First-principles data

crystal & symmetry & system & functional & remark & result & experiment \\
\hline
Ba$_{2}$Mg$_{2}$P$_{2}$O & P6$_{3}$/mmc & - & TASK & - & effective mass of electrons 0.39 m0 & - \\
Mn$_{4}$AlIn$_{3}$ & I4/mmm & - & r2SCAN & - & electronic density of states near the Fermi level (within about 0.4 eV) 0.585 states/eV per atom; spin polarization around the Fermi energy -47.20 %; largest normal-mode wavenumber at the simulation cell's Brillouin-zone center 253.3 cm⁻¹; largest atomic spin magnetic moment 3.809 μ_B; mixing enthalpy with respect to P4/mmm MnAl and P4/mmm MnIn 51.63 meV atom⁻¹ & - \\
Ca$_{2}$N$_{2}$F & C2/c & -2% (001) biaxial strain & PBEsol & without LO-TO splitting & highest Γ-point phonon frequency 1289 cm⁻¹ & - \\
ZnSe & R3m & - & AM05 & - & mean atomic volume 22.6 Å³/atom & ZnSe (F-43m): volume 22.76 Å³/atom (diffraction) \\
LuSc$_{2}$N & R$\bar{3}$m & - & MACE-MPA-0 (machine-learned potential) & - & elastic constant C$_{44}$ 24.46 GPa; Poisson's ratio (Hill) 0.289; polycrystalline longitudinal elastic wave velocity v$_{l}$ 4.894 km s⁻¹; S-wave velocity of the polycrystalline material 2.665 km s⁻¹; θ$_{D}$ from the mean sound velocity 328.0 K & - \\
ScIr2In & P4/mmm & - & HISS+SOC & - & electronic density of states near the Fermi level (within about 0.2 eV) 0.132 states/eV per atom & - \\
Hf2SiAs3 & P-4m2 & - & PBEsol & - & room-temperature resistivity 29.9 μΩ-cm & - \\
CdV2O6 & Amm2 & - & HSE06 & - & density ρ 3.347 g/cm3; mean NN distance 1.764 angstrom; unit-cell parameter a 5.165 angstrom; lattice parameter b 5.864 angstrom; lattice constant c 10.17 angstrom; Cd-site bond length averaged over the 5 nearest neighbours 2.240 angstrom & CdV2O6 (C2/m): density 4280 kg/m³ \\
LiCu$_{2}$BiS$_{4}$ & I$\bar{4}$2m & -0.75% (001) biaxial strain & PET-MAD-S 1.6 (machine-learned potential) & - & lowest zone-center optical phonon frequency (negative if imaginary) 72.39 cm⁻¹ & - \\
Al$_{4}$NP$_{3}$ & Amm2 & - & SCAN+rVV10 & doubtful: it includes the strain energy of another functional's geometry & formation energy -0.75 eV per atom & - \\
Nb$_{6}$InSn & Pm$\bar{3}$ & [001] axis strained uniaxially by +2% & PET-MAD-S 1.6 (machine-learned potential) & - & ΔE vs. the undeformed cell 3.674 meV atom⁻¹; uniaxial normal stress (compression negative) 3.128 GPa & - \\
Ti4VC4 & I4/m & - & r2SCAN & - & lowest zone-center optical phonon frequency (negative if imaginary) 230.9 cm⁻¹ & - \\
KBrCl$_{2}$ & R$\bar{3}$m & - & r2SCAN & - & elastic constant C$_{13}$ 7.89 GPa; elastic constant C$_{33}$ 33.45 GPa; elastic constant C$_{44}$ 7.18 GPa; Poisson's ratio (Hill) 0.380; polycrystalline longitudinal elastic wave velocity v$_{l}$ 2.688 km s⁻¹; S-wave velocity of the polycrystalline material 1.182 km s⁻¹ & - \\
CuHg2GaTeS3 & P1 & - & r2SCAN & doubtful: the gap is so narrow that the bands may be inverted & effective mass of electrons 0.06 m0 & - \\
Rh$_{2}$ZnIn & P4/mmm & -2% (110) biaxial strain & r2SCAN & - & electronic density of states near the Fermi level (within about 0.2 eV) 0.301 states/eV per atom; ⟨v$_{F}$⟩ 6.531 10⁵ m/s; ΔE vs. the undeformed cell 13.44 meV atom⁻¹; mean in-plane stress (negative in compression) -7.610 GPa & - \\
TlHgRhI$_{6}$ & P312 & - & PBEsol & - & effective mass of electrons 0.46 m0 & - \\
Ga2AlNSb2 & P3m1 & - & MS-PBEl & - & mean atomic volume 23.6 Å³/atom & - \\
Y$_{2}$S$_{3}$ & R$\bar{3}$ & same cell size and shape as Sc$_{2}$S$_{3}$ & HSE12+SOC & - & calculated bandgap 2.93 eV & unstrained Y2S3 (monoclinic, P21/m): band gap 2.58 eV \\
Rb$_{3}$KH$_{4}$ & Pm$\bar{3}$m & - & PBEsol & - & low-frequency dielectric constant 9.1 & - \\
Hg$_{2}$As$_{3}$P & Pc & - & HSE06 & - & B$_{0}$ 52 GPa & - \\
Cu$_{2}$MgSnSSe$_{3}$ & Cm & - & r2SCAN+rVV10 & - & direction-averaged hole mass m$_{h}$ (harmonic mean) 0.258 m0 & - \\
NbWO$_{4}$ & Cmmm & - & PBEsol & - & electronic density of states near the Fermi level (within about 0.2 eV) 0.495 states/eV per atom; shear modulus (VRH average) 124.9 GPa; VRH Young's modulus 325.9 GPa; Poisson's ratio (Hill) 0.305; polycrystalline longitudinal elastic wave velocity v$_{l}$ 7.305 km s⁻¹; S-wave velocity of the polycrystalline material 3.869 km s⁻¹ & - \\
Cs$_{2}$KRbAg$_{2}$P$_{2}$ & Pm & - & r2SCAN & - & direction-averaged hole mass m$_{h}$ (harmonic mean) 1.922 m0; largest normal-mode wavenumber at the simulation cell's Brillouin-zone center 286.1 cm⁻¹ & - \\
Ba$_{4}$P$_{2}$FBr & P2/m & - & r2SCAN & - & lowest zone-center optical phonon frequency (negative if imaginary) -84.63 cm⁻¹ & - \\
ZrTaSi & Fmmm & - & HSE06 & - & electronic density of states near the Fermi level (within about 0.2 eV) 0.473 states/eV per atom & - \\
Pd$_{5}$Ag$_{3}$ & Cmmm & [010] axis strained uniaxially by -0.8% & PET-OMAD-S (machine-learned potential) & - & lowest zone-center optical phonon frequency (negative if imaginary) 89.33 cm⁻¹ & - \\
CGe & I212121 & - & HSE06 & - & mean atomic volume 12.0 Å³/atom & - \\
Ti4Mo & C2/m & - & PBEsol & - & electronic density of states near the Fermi level (within about 0.2 eV) 1.381 states/eV per atom; shear modulus (VRH average) 47.87 GPa; VRH Young's modulus 128.1 GPa; orientationally averaged unscreened plasma frequency 3.873 eV; mean ρ$_{0}$ × λ over crystal directions 8.523 10⁻¹⁶ Ω m²; Poisson's ratio (Hill) 0.338 & - \\
Pb3Bi2S6 & R-3m & on the lattice of Pb3Bi2Se6 & r2SCAN+rVV10 & without LO-TO splitting & highest Γ-point phonon frequency 235 cm⁻¹ & - \\
TiVMo$_{2}$O$_{6}$ & R3 & - & HSE06 & doubtful: it includes the strain energy of another functional's geometry & formation energy -2.31 eV per atom & - \\
ZrInSb$_{2}$ & Amm2 & - & SCAN & doubtful: it includes the strain energy of another functional's geometry & formation energy -0.42 eV per atom & - \\
ScGaAl$_{3}$N$_{5}$ & Imm2 & - & revTPSS & - & direction-averaged hole mass m$_{h}$ (harmonic mean) 1.000 m0 & - \\